Relaxed structures from a DFT study of Pd on Cd's site in CdSe (P63mc)

They can include metastable forms and reference structures, such as a clean host or a free molecule. Learned potentials proposed many of the starting structures, and made any amorphous part.

A periodic cell (Cd47PdSe48, charge -1, atomic moments summing to 0.8 μB), relaxed in r2SCAN+rVV10:
96
Lattice="0 0 14.0861 12.9489 7.476 0 0 14.9521 0" pbc="T T T"
Cd 4.294 9.912 0.013
Cd 6.454 13.702 0.015
Cd 8.598 17.446 0.013
Cd 12.944 17.432 0.017
Pd 12.578 9.801 0.318
Se 6.468 6.227 2.644
Se 2.189 6.273 2.641
Se 10.821 6.297 2.602
Se 8.697 9.962 2.602
Se 2.189 13.713 2.622
Se 10.801 13.735 2.636
Se 4.372 17.45 2.629
Se 0.188 2.615 2.689
Se 0.021 9.977 2.669
Se 4.358 9.983 2.662
Se 6.491 13.719 2.667
Se 8.665 17.475 2.662
Cd 10.956 8.824 3.414
Cd 4.302 4.972 3.536
Cd 8.668 5.04 3.487
Cd 2.195 8.748 3.546
Cd 6.537 8.726 3.489
Cd 8.66 12.448 3.486
Cd 0.012 12.497 3.478
Cd 4.324 12.476 3.539
Cd 2.243 16.186 3.543
Cd 6.511 16.217 3.543
Cd 10.806 16.206 3.546
Cd 0.022 5.078 3.559
Se 8.636 4.992 6.143
Se 6.484 8.718 6.144
Se 10.813 8.735 6.097
Se 0.018 12.459 6.138
Se 8.641 12.474 6.144
Se 0 5.012 6.203
Se 4.307 4.978 6.193
Se 2.168 8.715 6.198
Se 4.321 12.457 6.19
Se 2.183 16.184 6.189
Se 6.477 16.207 6.195
Se 10.793 16.199 6.198
Cd 0.015 2.499 7.018
Cd 6.479 6.229 7.043
Cd 10.806 6.245 6.989
Cd 8.653 9.971 6.992
Cd 2.158 6.226 7.113
Cd 0.009 9.98 7.059
Cd 4.335 9.96 7.061
Cd 2.158 13.702 7.08
Cd 6.486 13.706 7.06
Cd 10.786 13.704 7.092
Cd 4.315 17.442 7.103
Cd 8.638 17.462 7.062
Se 8.606 9.983 9.641
Se 10.79 21.14 9.639
Se 0.028 2.488 9.653
Se 4.269 2.465 9.747
Se 6.456 6.215 9.694
Se 4.311 9.946 9.708
Se 0.001 9.96 9.705
Se 2.158 13.713 9.725
Se 6.472 13.703 9.705
Se 10.812 13.685 9.737
Se 8.619 17.44 9.709
Se 2.106 6.191 9.757
Cd 10.788 8.711 10.423
Cd 4.295 4.969 10.603
Cd 8.627 4.99 10.585
Cd 2.151 8.697 10.596
Cd 6.486 8.71 10.584
Cd 4.313 12.447 10.583
Cd 0.001 12.457 10.595
Cd 8.635 12.459 10.594
Cd 6.453 16.198 10.595
Cd 10.785 16.189 10.58
Cd 2.109 1.229 10.733
Cd 12.919 12.384 10.738
Se 10.809 8.744 13.047
Se 4.272 4.951 13.245
Se 8.64 4.994 13.229
Se 2.13 8.652 13.243
Se 6.485 8.714 13.227
Se 4.313 12.419 13.227
Se 0.017 12.45 13.233
Se 8.626 12.477 13.232
Se 6.424 16.201 13.241
Se 10.771 16.202 13.228
Se 1.901 1.31 13.341
Se 12.864 12.191 13.357
Cd 4.163 2.41 14.049
Cd 10.822 6.312 14.022
Cd 8.708 9.956 14.023
Cd 2.191 13.775 14.031
Cd 2.022 6.112 14.067
Cd 6.441 6.205 14.075
Cd 10.851 13.69 14.053

A periodic cell (Cd47PdSe48, charge +1, atomic moments summing to 2.3 μB), relaxed in r2SCAN+rVV10:
96
Lattice="0 0 14.0861 12.9489 7.476 0 0 14.9521 0" pbc="T T T"
Cd 4.298 2.511 0.01
Cd 2.164 6.204 0.024
Cd 6.478 6.233 0.016
Cd 4.312 9.965 0.008
Cd 8.646 9.984 0.024
Pd 12.946 9.965 0.005
Cd 2.13 13.71 0.025
Cd 6.464 13.708 0.017
Cd 10.778 13.68 0.005
Cd 8.629 17.444 0.003
Cd 12.945 17.435 0.014
Cd 10.811 21.189 0.003
Se -0.001 2.489 2.497
Se 4.317 2.498 2.648
Se 10.782 13.704 2.645
Se 8.632 17.444 2.647
Se 10.794 21.181 2.641
Se 2.163 6.228 2.658
Se 6.474 6.23 2.657
Se 4.315 9.967 2.651
Se 8.631 9.972 2.658
Se 2.152 13.701 2.66
Se 6.473 13.705 2.659
Se 12.947 17.445 2.656
Cd 4.322 4.984 3.545
Cd 8.632 4.983 3.53
Cd 2.157 8.727 3.538
Cd 6.468 8.719 3.538
Cd 10.788 8.717 3.498
Cd 4.319 12.455 3.541
Cd 8.628 12.464 3.544
Cd 12.944 12.463 3.495
Cd 2.164 16.198 3.499
Cd 6.477 16.198 3.534
Cd 10.788 16.199 3.532
Cd 12.941 19.932 3.543
Se 2.15 1.25 6.142
Se 10.797 8.725 6.14
Se 12.947 12.452 6.137
Se 4.315 4.982 6.188
Se 8.638 4.986 6.175
Se 2.159 8.714 6.182
Se 6.476 8.726 6.182
Se 4.308 12.46 6.185
Se 8.632 12.46 6.188
Se 6.466 16.203 6.179
Se 10.788 16.189 6.178
Se 12.946 19.937 6.187
Cd -0.001 2.493 7.023
Cd 6.478 6.231 7.048
Cd 8.64 9.965 7.048
Cd 6.469 13.709 7.049
Cd 8.631 17.444 7.048
Cd 12.946 17.439 7.047
Cd 4.306 2.489 7.058
Cd 2.15 6.222 7.051
Cd 10.791 6.238 7.052
Cd 4.314 9.967 7.06
Cd 2.153 13.715 7.052
Cd 10.797 13.698 7.054
Se 0 2.493 9.67
Se 4.296 2.481 9.712
Se 2.141 6.221 9.707
Se 6.472 6.23 9.695
Se 10.787 6.249 9.707
Se -0.001 9.967 9.694
Se 4.313 9.967 9.71
Se 8.643 9.956 9.704
Se 2.157 13.723 9.706
Se 6.472 13.705 9.696
Se 10.806 13.695 9.708
Se 8.63 17.443 9.699
Cd 2.132 1.255 10.588
Cd 0.001 4.959 10.586
Cd 4.315 4.985 10.555
Cd 8.629 4.984 10.565
Cd 2.154 8.719 10.573
Cd 6.473 8.72 10.574
Cd 10.808 8.737 10.581
Cd 4.314 12.462 10.574
Cd 8.629 12.458 10.553
Cd 6.471 16.197 10.568
Cd 10.79 16.197 10.564
Cd 12.947 19.934 10.554
Se 4.318 4.988 13.205
Se 8.647 5.001 13.216
Se 2.151 8.693 13.223
Se 6.497 8.729 13.224
Se -0.001 12.45 13.204
Se 4.291 12.474 13.224
Se 8.618 12.46 13.204
Se 6.449 16.205 13.219
Se 10.791 16.173 13.216
Se 2.038 1.313 13.273
Se 0.001 4.845 13.271
Se 10.904 8.793 13.269

A periodic cell (Cd47PdSe48, charge -1, atomic moments summing to 0.8 μB), relaxed in r2SCAN+rVV10 with forces of up to 0.12 eV/Å left:
96
Lattice="0 0 14.0861 12.9489 7.476 0 0 14.9521 0" pbc="T T T"
Cd 4.31 9.918 0.003
Cd 6.464 13.705 0.006
Cd 10.784 13.706 0.009
Cd 12.946 17.443 0.004
Cd 8.624 17.475 0.001
Pd 12.906 9.936 0.067
Se 0.095 2.56 2.61
Se 2.161 6.244 2.648
Se 6.475 6.23 2.644
Se 10.81 6.28 2.617
Se 8.665 9.966 2.63
Se 2.176 13.716 2.649
Se 4.337 17.442 2.644
Se 0.006 9.985 2.656
Se 4.329 9.968 2.654
Se 6.483 13.711 2.658
Se 10.802 13.72 2.667
Se 8.645 17.468 2.652
Cd 2.157 1.27 3.544
Cd 4.311 4.98 3.514
Cd 8.665 5.022 3.495
Cd 2.163 8.722 3.52
Cd 6.504 8.728 3.503
Cd 10.904 8.8 3.472
Cd 0.004 12.491 3.502
Cd 4.314 12.464 3.521
Cd 8.648 12.458 3.512
Cd 6.484 16.212 3.518
Cd 10.796 16.205 3.522
Cd 0.014 4.979 3.563
Se 10.807 8.737 6.141
Se 0 5.007 6.21
Se 4.317 4.989 6.173
Se 8.639 4.995 6.151
Se 2.161 8.721 6.174
Se 6.477 8.723 6.157
Se 0.007 12.463 6.157
Se 4.321 12.457 6.173
Se 8.634 12.471 6.165
Se 2.178 16.192 6.195
Se 6.48 16.209 6.173
Se 10.793 16.21 6.175
Cd 6.48 6.232 7.048
Cd 10.8 6.247 7.026
Cd 8.645 9.97 7.023
Cd 6.476 13.713 7.047
Cd 8.637 17.461 7.05
Cd 0.015 2.497 7.055
Cd 4.322 2.499 7.072
Cd 2.164 6.233 7.083
Cd 0.006 9.977 7.052
Cd 4.322 9.965 7.051
Cd 2.163 13.704 7.062
Cd 10.786 13.719 7.067
Se 0.023 2.491 9.685
Se 4.308 2.486 9.716
Se 2.133 6.217 9.73
Se 6.462 6.223 9.698
Se 0.001 9.974 9.7
Se 4.308 9.957 9.7
Se 8.618 9.975 9.665
Se 2.162 13.706 9.697
Se 6.47 13.709 9.694
Se 10.788 13.711 9.708
Se 8.631 17.455 9.699
Se 10.792 21.179 9.668
Cd 10.796 8.735 10.535
Cd 4.302 4.979 10.605
Cd 8.637 4.999 10.583
Cd 2.149 8.712 10.596
Cd 6.477 8.719 10.579
Cd 0.002 12.471 10.583
Cd 4.311 12.455 10.577
Cd 8.629 12.459 10.581
Cd 6.473 16.202 10.588
Cd 10.788 16.203 10.584
Cd 12.92 12.431 10.661
Cd 2.153 16.19 10.664
Se 10.898 8.828 13.144
Se 4.277 4.955 13.245
Se 8.656 5.022 13.228
Se 2.139 8.667 13.24
Se 6.492 8.707 13.223
Se 4.327 12.41 13.221
Se 8.61 12.462 13.224
Se 6.467 16.207 13.232
Se 10.773 16.213 13.226
Se 12.947 19.927 13.226
Se 2.034 1.228 13.27
Se 12.832 12.31 13.285
Cd 10.827 6.357 14.037
Cd 2.031 6.127 14.075
Cd 6.445 6.204 14.077
Cd 8.704 9.941 14.054
Cd 2.183 13.71 14.071
Cd 4.22 17.37 14.068

A periodic cell (Cd23PdSe24, atomic moments summing to 1.6 μB), relaxed in r2SCAN+rVV10 with forces of up to 0.23 eV/Å left:
48
Lattice="8.6326 0 -7.0431 -4.3163 7.476 -7.0431 4.3163 7.476 7.0431" pbc="T T T"
Cd 4.316 5.026 -10.564
Se 2.202 8.719 -7.981
Se 6.468 8.656 -7.953
Se 4.252 5.001 -7.916
Cd 6.498 6.128 -7.084
Cd 8.59 9.981 -7.087
Cd -2.171 6.254 -7
Cd 2.101 6.252 -7.024
Cd 4.348 9.948 -7.039
Cd 0.122 10.003 -7.007
Se 8.709 2.476 -4.629
Se 4.319 2.515 -4.354
Se 2.146 6.242 -4.368
Se 6.512 6.245 -4.427
Se 0.08 10.019 -4.36
Se 4.341 10.006 -4.393
Se 8.641 10.017 -4.432
Se 6.491 13.755 -4.446
Se -2.116 6.234 -4.347
Cd 6.563 1.309 -3.61
Cd 8.656 4.938 -3.573
Cd 6.513 8.737 -3.553
Cd -2.107 8.763 -3.566
Cd 4.35 5.025 -3.534
Cd 2.221 8.73 -3.474
Cd 10.784 8.765 -3.515
Cd 4.355 12.508 -3.514
Cd 2.178 1.286 -3.369
Cd 0.018 4.945 -3.448
Se 4.314 4.996 -0.878
Se 8.612 4.961 -0.912
Se 6.377 8.698 -0.906
Se 10.623 8.857 -0.853
Se 4.28 12.433 -0.861
Se -0.027 12.504 -0.853
Se -0.041 4.691 -0.8
Se 2.088 8.616 -0.835
Se 2.215 1.324 -0.715
Pd -0.062 2.22 -0.123
Cd 10.745 6.322 -0.062
Cd 2.087 6.09 0.034
Cd 6.477 6.229 0.025
Cd 4.226 9.93 0.015
Cd 8.444 10.014 0.056
Se 2.177 6.256 2.676
Se 6.511 6.299 2.674
Se 4.344 9.953 2.666
Cd 4.367 5.038 3.543

A periodic cell (Cd23PdSe24, charge +2), relaxed in HSE06:
48
Lattice="8.6326 0 -7.0431 -4.3163 7.476 -7.0431 4.3163 7.476 7.0431" pbc="T T T"
Se 6.419 8.76 -7.997
Se 4.301 4.966 -7.912
Se 2.121 8.734 -7.95
Cd 4.431 2.499 -7.009
Cd 2.144 6.225 -7.018
Cd 6.352 6.318 -7.004
Cd 8.63 9.899 -7.021
Cd 4.282 9.995 -7.014
Cd 6.543 13.635 -7.048
Se 8.588 2.669 -4.652
Se -0.015 9.954 -4.451
Se 4.307 2.498 -4.37
Se 2.097 6.221 -4.357
Se 6.408 6.296 -4.38
Se 4.306 9.979 -4.386
Se 8.662 9.953 -4.362
Se 6.503 13.733 -4.419
Se -2.141 6.223 -4.345
Cd -2.176 8.744 -3.607
Cd 6.46 1.252 -3.548
Cd 4.279 5.011 -3.525
Cd 8.59 5.121 -3.532
Cd 2.148 8.719 -3.523
Cd 6.471 8.77 -3.483
Cd 0.024 12.421 -3.523
Cd 4.332 12.478 -3.54
Cd 8.63 12.458 -3.519
Cd -0.005 4.942 -3.411
Se 1.932 1.149 -0.866
Se 4.271 4.955 -0.88
Se 8.647 5.013 -0.901
Se 2.168 8.679 -0.87
Se 0.018 12.373 -0.878
Se 4.33 12.449 -0.894
Se 6.582 8.709 -0.844
Se 11.109 8.77 -0.816
Se -0.081 4.877 -0.632
Cd 4.369 9.945 -0.051
Pd 0.094 2.528 -0.023
Cd 4.229 2.469 -0.041
Cd 6.449 6.203 -0.013
Cd 2.162 13.562 0.047
Cd 2.194 6.235 0.084
Se 6.474 6.198 2.626
Se 4.356 10.004 2.617
Se 2.188 6.253 2.714
Cd 6.455 8.674 3.458
Cd 2.234 8.763 3.479

A periodic cell (Cd23PdSe24, charge +1, net moment 3 μB), relaxed in HSE06:
48
Lattice="8.6326 0 -7.0431 -4.3163 7.476 -7.0431 4.3163 7.476 7.0431" pbc="T T T"
Se 4.298 4.978 -7.921
Se 2.147 8.735 -7.935
Se 6.47 8.706 -7.937
Cd 6.456 6.207 -7.053
Cd 6.491 13.699 -7.052
Cd 4.312 2.508 -7.005
Pd 8.614 2.486 -7.028
Cd -2.183 6.224 -7.008
Cd 2.147 6.234 -7.035
Cd 4.318 9.97 -7.021
Cd 8.636 9.953 -7.035
Se 8.637 2.486 -4.53
Se 4.304 2.488 -4.362
Se -2.146 6.22 -4.362
Se 2.147 6.231 -4.385
Se 6.475 6.231 -4.416
Se 0.011 9.971 -4.403
Se 4.324 9.975 -4.385
Se 8.645 9.96 -4.385
Se 6.479 13.707 -4.413
Cd 6.467 1.234 -3.535
Cd 2.126 1.256 -3.508
Cd 0.014 4.951 -3.522
Cd 4.318 4.998 -3.533
Cd 8.627 4.999 -3.541
Cd -2.133 8.72 -3.536
Cd 2.167 8.722 -3.517
Cd 6.484 8.721 -3.524
Cd 0.017 12.454 -3.518
Cd 4.32 12.472 -3.523
Cd 8.625 12.454 -3.525
Se 4.32 4.99 -0.886
Se 8.638 4.987 -0.896
Se 2.148 8.684 -0.872
Se 6.502 8.716 -0.877
Se 0.003 12.447 -0.873
Se 4.292 12.487 -0.874
Se 2.03 1.321 -0.807
Se 0.01 4.838 -0.825
Se 10.882 8.788 -0.828
Cd 4.314 2.519 0.003
Cd 2.178 6.208 0.036
Cd 6.474 6.229 0.014
Cd 4.319 9.968 -0.044
Se 4.319 9.967 2.608
Se 2.167 6.236 2.677
Se 6.477 6.247 2.662
Cd 2.185 8.743 3.515

A periodic cell (Cd23PdSe24, net moment 2 μB), relaxed in HSE06:
48
Lattice="8.6326 0 -7.0431 -4.3163 7.476 -7.0431 4.3163 7.476 7.0431" pbc="T T T"
Cd 4.328 4.991 -10.57
Cd 6.411 8.764 -10.627
Se 6.445 8.734 -7.961
Se 4.297 4.981 -7.919
Se 2.148 8.726 -7.922
Cd 4.391 2.489 -7.036
Cd 2.142 6.222 -7.032
Cd 6.434 6.255 -7.037
Cd 8.623 9.932 -7.034
Cd 4.304 9.983 -7.031
Se 8.582 2.576 -4.521
Se 4.314 2.502 -4.389
Se -2.137 6.237 -4.376
Se 2.123 6.226 -4.377
Se 6.45 6.267 -4.387
Se -0.021 9.964 -4.426
Se 4.311 9.974 -4.386
Se 8.663 9.961 -4.377
Se 6.492 13.727 -4.404
Cd 6.486 1.272 -3.528
Cd 4.303 5.001 -3.523
Cd 8.616 5.025 -3.518
Cd 2.138 8.726 -3.526
Cd 6.482 8.75 -3.503
Cd -0.001 12.445 -3.522
Cd 4.329 12.48 -3.54
Cd -0.006 4.961 -3.425
Se 2.1 1.16 -0.9
Se 4.28 4.961 -0.873
Se 8.653 5.012 -0.872
Se 2.15 8.68 -0.873
Se 6.526 8.714 -0.858
Se 0.001 12.422 -0.872
Se 4.328 12.427 -0.893
Se -0.072 4.889 -0.755
Se 10.963 8.809 -0.808
Cd 4.245 2.445 -0.039
Pd 0.113 2.485 0.005
Cd 2.116 6.19 0.031
Cd 6.449 6.206 -0.018
Cd 10.832 6.267 -0.012
Cd 4.328 9.936 -0.02
Cd 2.173 13.643 0.012
Se 6.468 6.212 2.626
Se 4.342 9.986 2.63
Se 2.164 6.259 2.682
Cd 6.481 8.699 3.503
Cd 2.217 8.752 3.567

A periodic cell (Cd23PdSe24, charge -1, net moment 1 μB), relaxed in HSE06:
48
Lattice="8.6326 0 -7.0431 -4.3163 7.476 -7.0431 4.3163 7.476 7.0431" pbc="T T T"
Cd 4.336 5.029 -10.566
Se 4.291 4.986 -7.915
Se 2.132 8.727 -7.931
Se 6.463 8.702 -7.882
Cd -2.137 6.262 -7.071
Cd 2.136 6.233 -7.032
Cd 6.498 6.188 -7.047
Cd 4.293 9.97 -7.049
Pd 8.436 2.377 -6.856
Se 4.339 2.475 -4.405
Se 8.762 2.573 -4.362
Se -2.119 6.236 -4.398
Se 2.142 6.22 -4.376
Se 6.484 6.232 -4.38
Se 0.042 9.968 -4.405
Se 4.333 9.988 -4.392
Se 8.638 10.01 -4.422
Se 6.509 13.77 -4.426
Cd 6.589 1.335 -3.56
Cd 4.353 12.505 -3.558
Cd 4.322 4.971 -3.525
Cd 8.66 5.019 -3.46
Cd -2.111 8.725 -3.486
Cd 2.185 8.72 -3.508
Cd 6.501 8.729 -3.539
Cd 2.18 1.253 -3.412
Cd -0.014 4.958 -3.417
Se 10.825 8.772 -0.99
Se 4.279 4.949 -0.872
Se 2.145 8.661 -0.861
Se 6.483 8.712 -0.892
Se 4.315 12.442 -0.905
Se 0.006 12.46 -0.892
Se 1.993 1.266 -0.798
Se -0.089 4.788 -0.797
Se 8.636 5.013 -0.817
Cd 4.213 2.414 -0.031
Cd 2.035 6.117 -0.036
Cd 6.426 6.221 -0.004
Cd 10.824 6.323 -0.049
Cd 4.315 9.944 -0.023
Cd 8.68 9.942 -0.028
Cd -0.002 9.97 -0.027
Se 2.171 6.241 2.618
Se 6.485 6.257 2.646
Se 4.372 9.982 2.612
Cd 2.188 8.749 3.433
Cd 4.328 4.99 3.501

A periodic cell (Cd23PdSe24, charge +4), relaxed in HSE06:
48
Lattice="8.6326 0 -7.0431 -4.3163 7.476 -7.0431 4.3163 7.476 7.0431" pbc="T T T"
Cd 2.094 8.674 -10.543
Se 4.297 4.984 -7.921
Se 6.501 8.699 -7.912
Se 2.16 8.764 -7.921
Cd 6.448 6.191 -7.064
Cd 4.251 2.549 -6.963
Pd 8.576 2.512 -6.989
Cd -2.198 6.24 -6.975
Cd 2.159 6.26 -7.026
Cd 4.351 9.977 -6.996
Cd 6.478 13.693 -7.034
Se 8.64 2.396 -4.583
Se 2.161 6.244 -4.377
Se 6.501 6.211 -4.445
Se 0.02 9.993 -4.379
Se 4.331 9.983 -4.372
Se 8.637 9.967 -4.37
Se 6.466 13.711 -4.41
Se 4.295 2.505 -4.329
Se -2.158 6.23 -4.338
Cd 0.023 4.936 -3.646
Cd 2.094 1.288 -3.519
Cd 4.336 5.022 -3.54
Cd 8.628 5.005 -3.527
Cd -2.071 8.706 -3.491
Cd 2.181 8.731 -3.51
Cd 6.483 8.709 -3.538
Cd 0.026 12.469 -3.491
Cd 4.303 12.469 -3.497
Cd 8.604 12.455 -3.524
Se 0.083 4.693 -0.891
Se 4.349 5.034 -0.894
Se 8.632 4.988 -0.897
Se 2.139 8.685 -0.87
Se 6.505 8.714 -0.89
Se 4.285 12.54 -0.852
Se 10.904 8.867 -0.787
Se -0.001 12.489 -0.85
Se 1.957 1.511 -0.724
Cd 4.319 9.989 -0.091
Cd 0.026 9.982 0.022
Cd 4.403 2.612 0.053
Cd 2.238 6.237 0.061
Cd 6.499 6.256 0.063
Se 4.288 9.944 2.583
Se 2.167 6.218 2.687
Se 6.478 6.274 2.706
Cd 2.159 8.733 3.49

A periodic cell (Cd23PdSe24, charge -2), relaxed in HSE06:
48
Lattice="8.6326 0 -7.0431 -4.3163 7.476 -7.0431 4.3163 7.476 7.0431" pbc="T T T"
Cd 4.341 5.022 -10.587
Cd 6.41 8.776 -10.559
Se 4.327 4.967 -7.935
Se 2.144 8.707 -7.909
Se 6.474 8.698 -7.9
Cd 2.166 6.203 -7.067
Cd 6.577 6.154 -7.103
Cd -2.16 6.342 -7.1
Cd 4.308 9.947 -7.052
Pd 8.606 2.431 -7.02
Se 8.645 2.486 -4.504
Se 4.34 2.492 -4.431
Se 2.183 6.233 -4.413
Se 6.518 6.223 -4.422
Se -2.136 6.266 -4.429
Se -0.004 9.978 -4.406
Se 4.329 9.976 -4.395
Se 8.646 9.994 -4.42
Se 6.48 13.732 -4.409
Cd 6.557 1.306 -3.53
Cd 8.668 4.889 -3.534
Cd -0.002 5.015 -3.466
Cd 4.358 4.979 -3.538
Cd 2.151 8.731 -3.537
Cd 6.504 8.709 -3.546
Cd 10.792 8.713 -3.461
Cd 4.334 12.483 -3.525
Cd 2.195 1.278 -3.448
Se 2.048 1.328 -0.854
Se 0.001 4.806 -0.875
Se 4.295 4.975 -0.885
Se 8.62 4.967 -0.868
Se 2.138 8.715 -0.889
Se 6.441 8.712 -0.896
Se 10.856 8.767 -0.865
Se 4.3 12.446 -0.878
Se -0.012 12.489 -0.89
Cd 2.045 6.173 -0.067
Cd 8.673 9.899 -0.06
Cd 4.241 2.438 -0.042
Cd 6.455 6.213 -0.014
Cd 10.758 6.315 -0.044
Cd -0.013 9.995 -0.031
Cd 4.29 9.954 0.026
Se 2.149 6.242 2.605
Se 6.485 6.254 2.638
Se 4.325 9.978 2.649
Cd 4.308 5.007 3.498

A periodic cell (Cd23PdSe24, charge +3, net moment 1 μB), relaxed in HSE06:
48
Lattice="8.6326 0 -7.0431 -4.3163 7.476 -7.0431 4.3163 7.476 7.0431" pbc="T T T"
Se 4.303 4.992 -7.916
Se 6.471 8.731 -7.937
Se 2.152 8.756 -7.927
Cd 6.445 6.238 -7.052
Cd 4.321 2.534 -6.991
Pd 8.612 2.502 -7.014
Cd -2.167 6.215 -6.988
Cd 2.157 6.253 -7.023
Cd 4.326 9.993 -7.003
Cd 6.507 13.697 -7.041
Se 8.632 2.51 -4.566
Se 4.3 2.5 -4.351
Se 2.138 6.234 -4.369
Se 6.467 6.247 -4.419
Se 0.009 9.978 -4.403
Se 4.321 9.984 -4.373
Se 8.644 9.966 -4.37
Se 6.477 13.724 -4.408
Se -2.148 6.227 -4.342
Cd 6.447 1.236 -3.519
Cd 0.011 4.944 -3.525
Cd 4.318 5.013 -3.532
Cd 8.611 5.031 -3.528
Cd -2.123 8.725 -3.533
Cd 2.166 8.725 -3.511
Cd 6.478 8.73 -3.515
Cd 0.019 12.453 -3.502
Cd 4.316 12.476 -3.508
Cd 8.615 12.463 -3.521
Se 4.319 5.004 -0.884
Se 8.642 5.009 -0.891
Se 2.155 8.693 -0.865
Se 6.527 8.719 -0.869
Se 0.014 12.458 -0.859
Se 4.307 12.501 -0.862
Se 1.995 1.337 -0.785
Se 0.011 4.815 -0.79
Se 10.936 8.824 -0.811
Cd 4.339 9.976 -0.053
Cd 4.322 2.543 0.01
Cd 6.478 6.24 0.035
Cd 0.015 9.964 0.019
Cd 2.2 6.233 0.058
Se 4.321 9.97 2.609
Se 2.169 6.237 2.694
Se 6.477 6.25 2.678
Cd 2.185 8.747 3.497
Cd 6.438 8.733 3.531

A periodic cell (Cd23PdSe24, charge +2, net moment 2 μB), relaxed in HSE06:
48
Lattice="8.6326 0 -7.0431 -4.3163 7.476 -7.0431 4.3163 7.476 7.0431" pbc="T T T"
Cd 2.148 8.706 -10.56
Se 4.294 4.981 -7.922
Se 2.143 8.742 -7.927
Se 6.468 8.714 -7.933
Cd 4.33 2.521 -7
Pd 8.614 2.488 -7.024
Cd 2.145 6.237 -7.027
Cd 6.436 6.225 -7.043
Cd 4.321 9.985 -7.016
Cd 6.514 13.7 -7.048
Se 8.644 2.49 -4.541
Se 4.309 2.483 -4.363
Se -2.15 6.217 -4.359
Se 2.14 6.226 -4.38
Se 6.467 6.231 -4.411
Se 0.005 9.965 -4.407
Se 4.321 9.976 -4.384
Se 8.643 9.959 -4.382
Se 6.481 13.716 -4.418
Cd 0.007 4.947 -3.521
Cd 4.311 4.994 -3.537
Cd 8.616 5.007 -3.533
Cd -2.131 8.709 -3.525
Cd 2.164 8.718 -3.518
Cd 6.478 8.721 -3.522
Cd 0.013 12.446 -3.521
Cd 4.316 12.472 -3.526
Cd 8.618 12.454 -3.523
Se 4.31 4.985 -0.89
Se 8.644 5.005 -0.894
Se 2.155 8.679 -0.874
Se 6.527 8.71 -0.879
Se 0.007 12.441 -0.88
Se 4.297 12.489 -0.883
Se 1.995 1.313 -0.805
Se -0.012 4.817 -0.819
Se 10.93 8.814 -0.843
Cd 4.337 9.968 -0.06
Cd 4.308 2.52 0.009
Cd 2.18 6.21 0.042
Cd 6.47 6.227 0.018
Cd 0.013 9.95 0.014
Cd 2.139 13.676 0.044
Se 4.328 9.971 2.591
Se 2.163 6.233 2.677
Se 6.472 6.243 2.659
Cd 2.192 8.748 3.483
Cd 6.438 8.726 3.526

A periodic cell (Cd23PdSe24, charge +1, net moment 1 μB), relaxed in HSE06:
48
Lattice="8.6326 0 -7.0431 -4.3163 7.476 -7.0431 4.3163 7.476 7.0431" pbc="T T T"
Se 2.134 8.739 -7.962
Se 6.416 8.763 -7.976
Se 4.254 4.977 -7.915
Cd 4.392 2.507 -7.01
Cd 2.111 6.239 -7.021
Cd 6.318 6.321 -7.013
Cd 8.618 9.915 -7.038
Cd 4.282 10.018 -7.026
Se 8.679 2.554 -4.64
Se 4.307 2.476 -4.362
Se 2.101 6.219 -4.365
Se 6.428 6.246 -4.381
Se 0.01 9.951 -4.421
Se 4.315 9.972 -4.389
Se 8.643 9.958 -4.385
Se 6.487 13.736 -4.438
Se -2.156 6.201 -4.35
Cd 6.519 1.274 -3.576
Cd 8.61 5.007 -3.56
Cd -2.161 8.724 -3.586
Cd 4.327 12.481 -3.554
Cd 4.278 4.987 -3.525
Cd 2.164 8.714 -3.506
Cd 6.476 8.735 -3.502
Cd 0.012 12.433 -3.532
Cd 8.607 12.458 -3.523
Cd -0.021 4.949 -3.423
Se 4.25 4.944 -0.872
Se 8.649 5.034 -0.909
Se 2.157 8.662 -0.856
Se 6.559 8.697 -0.859
Se 11.033 8.86 -0.856
Se -0.007 12.399 -0.888
Se 4.324 12.415 -0.904
Se 2.016 1.107 -0.791
Se -0.17 4.921 -0.725
Pd 0.131 2.558 -0.112
Cd 4.249 2.448 -0.015
Cd 6.434 6.192 -0.017
Cd 10.85 6.265 -0.039
Cd 4.36 9.919 -0.028
Cd 2.111 6.18 0.056
Cd 2.165 13.534 0.058
Se 6.467 6.217 2.631
Se 4.359 9.985 2.631
Se 2.166 6.248 2.693
Cd 2.207 8.764 3.487
Cd 6.452 8.683 3.552

A periodic cell (Cd23PdSe24, charge +2), relaxed in DD-RSH-CAM with forces of up to 0.11 eV/Å left:
48
Lattice="8.6326 0 -7.0431 -4.3163 7.476 -7.0431 4.3163 7.476 7.0431" pbc="T T T"
Se 2.121 8.735 -7.953
Se 6.413 8.765 -8.006
Se 4.295 4.967 -7.912
Cd 4.436 2.505 -7.003
Cd 2.141 6.228 -7.015
Cd 6.334 6.33 -7.001
Cd 8.627 9.892 -7.021
Cd 4.279 9.997 -7.014
Cd 6.549 13.632 -7.047
Se 8.582 2.678 -4.685
Se -0.017 9.953 -4.458
Se 4.306 2.499 -4.366
Se 2.091 6.222 -4.354
Se 6.399 6.302 -4.377
Se 8.664 9.949 -4.36
Se 4.304 9.977 -4.385
Se 6.504 13.732 -4.42
Se -2.141 6.22 -4.337
Cd 6.459 1.251 -3.552
Cd -2.178 8.746 -3.619
Cd 4.273 5.012 -3.524
Cd 8.585 5.134 -3.539
Cd 2.145 8.72 -3.522
Cd 6.469 8.774 -3.478
Cd 0.027 12.417 -3.523
Cd 4.334 12.477 -3.541
Cd 8.628 12.454 -3.519
Cd -0.006 4.942 -3.402
Se 1.92 1.125 -0.866
Se 4.269 4.951 -0.879
Se 8.651 5.015 -0.908
Se 2.169 8.675 -0.868
Se 0.02 12.364 -0.878
Se 4.333 12.447 -0.896
Se 6.593 8.708 -0.839
Se 11.142 8.783 -0.802
Se -0.095 4.876 -0.607
Cd 4.373 9.943 -0.056
Pd 0.119 2.54 -0.036
Cd 4.223 2.462 -0.046
Cd 6.449 6.2 -0.016
Cd 2.199 6.233 0.09
Cd 2.163 13.542 0.059
Se 6.475 6.194 2.623
Se 4.359 10.011 2.613
Se 2.192 6.256 2.722
Cd 6.452 8.671 3.45
Cd 2.242 8.768 3.479
